1. Lu₄Ba₃O₉ (#146), [1-100] axis strained uniaxially by -0.75%: DFT (r2SCAN) V/N 16.1 Å³ per atom [measured: unstrained Lu4Ba3O9 (R3): volume = 16.24 Å³/atom (diffraction)]
2. AuPtLa₂ (#160): LAK V/N 30.9 Å³ per atom
3. gallium(III) arsenide, ε_biax = +2% in the (110) plane: Tersoff (force field) V/N 23.2 Å³ per atom [measured: unstrained GaAs (F-43m): volume = 22.59 Å³/atom (diffraction)]
4. H2InCl5 (P1): r2SCAN+D3(BJ)+SOC V/N 24.0 Å³ per atom